Simulation summary

RbKO2 (C2/c), +0.75% uniaxial strain along [001] by r2SCAN => lowest optical phonon at the zone centre (negative if imaginary) 66.81 cm⁻¹
MgO (R3̄m, #166) by PBEsol => volume 9 Å³ per atom [experimental value: MgO (Fm-3m): volume 9.33 Å³/atom (diffraction)]
L12 Fe₃Pt (Pm3̄m, #221) by PBEsol+DMFT => largest lasting moment of a d shell in the paramagnet 2.273 μB, largest instantaneous moment of a d shell 2.644 μB
MgZrPdAl (F4̄3m, #216) by PBEsol => volume 18 Å³ per atom
Cu₂MnSnOSe₃ (Cm, #8) by HSE06 => largest spin moment on one atom 4.208 μB
HfO2 (Pa-3), on the lattice of PtO2 by HISS => computed band gap 6.7 eV [experimental value: unstrained HfO2 (phase not stated): band gap 5.6 eV]
LaZr2N3 (I4/mmm) by PBEsol => volume 14 Å³ per atom
TaRu5Si4 (P4/mmm) by LDA => formation energy -0.6 eV per atom
anatase TiO₂ (I4₁/amd, #141) by LDA => computed smallest direct gap 2.248 eV [experimental value: smallest direct gap 3.5 eV (anatase)]
ZrTi₂NbGe₂ (P4mm, #99) by PBEsol (remark: without LO-TO splitting) => highest zone-center phonon frequency 350 cm⁻¹
InAlPSb (R3m) by optB86b-vdW (remark: doubtful: it includes the strain energy of another functional's geometry) => formation energy -0.2 eV per atom
ordered In₀.₅Ga₀.₅S (R3m, #160), uniaxial strain ∥ [0001]: -0.5% by r2SCAN+D3(BJ) => volume 24 Å³ per atom
Ga₂GeSe (I4̄2d, #122) by PBEsol+D3 (remark: doubtful) => hole mass (harmonic mean over directions) 0.080 m_e
Li2AgBiS4 (I-42m) by r2SCAN => formation energy -0.6 eV per atom
HfSSe (P3m1), +2% biaxial strain in the (0001) plane by r2SCAN+D3(BJ) => lowest optical phonon at the zone centre (negative if imaginary) 14.24 cm⁻¹
KZn₂AlS₄ (I4̄2m, #121) by r2SCAN (remark: without LO-TO splitting) => highest zone-center phonon frequency 459 cm⁻¹
NbAu4 (I4/m), -2.4% uniaxial strain along [001], other dimensions held by HSE06 => density of states within about 0.2 eV of the Fermi level 0.635 states/eV per atom, energy relative to the unstrained cell 7.371 meV/atom, uniaxial stress, positive in tension -5.753 GPa
Sr3BSbO3 (P63/mmc) by PBEsol => computed smallest direct gap 2.273 eV
HfNF (R3̄m, #166) by PBEsol (remark: without LO-TO splitting) => highest zone-center phonon frequency 618 cm⁻¹
Rb₂CAs₂ (C2/m, #12) by HSE06 => computed band gap 2.0 eV
KLuO₂ (P6₃/mmc, #194) by AM05 => lowest optical phonon at the zone centre (negative if imaginary) 39.07 cm⁻¹
ordered Mg₀.₂₅Zn₀.₇₅S (P4̄3m, #215), (001)-plane biaxial strain: -1.5% by PBEsol on HSE06 bands+SOC => electron mobility at 300 K (mean over directions) 374.3 cm²/(V s), electron mobility at 300 K (in the strained plane, on average) 372.4 cm²/(V s), electron mobility at 300 K (normal to the strained plane) 378.2 cm²/(V s), hole mobility at 300 K (mean over directions) 37.79 cm²/(V s), hole mobility at 300 K (in the strained plane, on average) 39.49 cm²/(V s), hole mobility at 300 K (normal to the strained plane) 34.40 cm²/(V s)
Zr₆InGa₂N₃ (C2/m, #12) by MACE-MPA-0 (machine-learned potential) => lowest optical phonon at the zone centre (negative if imaginary) 75.58 cm⁻¹
ScAlGe (P21/m) by N12 => volume 17 Å³ per atom
WRu₂Si (P4/mmm, #123) by rSCAN (remark: doubtful: it includes the strain energy of another functional's geometry) => formation energy -0.3 eV per atom
w-BN, +2.25% shear, axes [112̄0] and [11̄00] by DD-r2SCANH => computed smallest direct gap 10.77 eV [experimental value: BN (hexagonal (layered), P63/mmc): smallest direct gap 6.42 eV (film, 300 K, photocurrent excitation spectroscopy)]
TaH (Cccm) by r2SCAN => transverse speed of sound in a polycrystal 2.281 km/s, elastic Debye temperature 351.3 K
spinel Zn₂SnO₄ (Fd3̄m, #227) by HSEsol+SOC => volume 11 Å³ per atom
Pb₂CdS₃ (Immm, #71) by HSE06 => computed band gap 1.2 eV
RbBiIn₂Cl₆ (R3, #146) by PBEsol => bulk modulus 14 GPa
wolframite-type InVO₄ (P2/c, #13), (001)-plane biaxial strain: -1.5% by r2SCAN => volume 11 Å³ per atom [experimental value: unstrained InVO4 (Cmcm): volume 13.53 Å³/atom (diffraction)]
Li2AgIrCl6 (P-3m1) by PET-OMat-S (machine-learned potential) (remark: doubtful: the cell is unstable against strain in DFT) => elastic constant C11 18.12 GPa, elastic constant C12 12.49 GPa, elastic constant C13 3.15 GPa, elastic constant C33 25.85 GPa, elastic constant C44 -1.27 GPa